Calculated properties

Ba2Bi2O5 (P21/c, No. 14); r2SCAN+rVV10; net magnetic moment 0.00 μB/atom
BaCa(O2)2 (P-1, No. 2); r²SCAN; formation energy -2.07 eV/atom
NbSbO4 (P-1, No. 2); r²SCAN; volume 13.9 Å³/atom; vs experimental value: NbSbO4 (Pna21): volume = 13.47 Å³/atom (diffraction)
Sr2AgHg (Amm2, No. 38); r2SCAN+rVV10; volume 31.9 Å³/atom
CsP5 (Pmc21); r2SCAN+rVV10; density 2.98 g/cm³; energy above competing phases -2 meV/atom; cohesive energy 3.41 eV/atom
Y3GeN2 (P63/mmc, No. 194); r2SCAN+rVV10; shear modulus 84 GPa; Young's modulus 206 GPa
Y24AgAl7O48(021) surface (Cm, No. 8); r²SCAN; surface energy 1.13 J/m2
Y7Cu3Te12 (P1), neutral Te vacancy, Te-rich; r2SCAN+rVV10; formation energy 3.22 eV
wittichenite (BiCu3S3), neutral missing bismuth atom, at the Bi-rich extreme; r2SCAN+rVV10; formation energy 1.55 eV
ZnIn2GeP4 (I-42m), (102) surface; r²SCAN; surface energy 0.77 J/m2
Bi(N3)3(010) surface (P-1, No. 2); the study of adsorption in HSE06+D4 (starting from r2SCAN+rVV10's structures); adsorption energy of H by HSE06+D4 0.55 eV
Ba5Co5O14 (C2); r2SCAN+U; formation energy -1.99 eV/atom
La3LuSe6 (Pnnm, No. 58); HSE06; calculated least direct gap 1.07 eV; calculated band gap with spin-orbit coupling 0.98 eV; vs experimental value: band gap = 1.26 eV (powder, diffuse reflectance)
Ca24Mg7ZnO32 (Fmmm); r2SCAN0; formation energy -3.03 eV/atom
Ti2Ni2In(101) surface (P42/mnm, No. 136); the study of adsorption in HSE06+D4 (starting from r2SCAN's structures); adsorption energy of O by HSE06+D4 -1.93 eV; adsorption energy of N by HSE06+D4 -2.16 eV; adsorption energy of N less that of O by HSE06+D4 -0.23 eV
pyrochlore In2Ge2O7; HSE06; calculated least direct gap 3.12 eV; calculated band gap with spin-orbit coupling 3.09 eV; vs experimental value: In2Ge2O7 (C2/m): band gap = 4.43 eV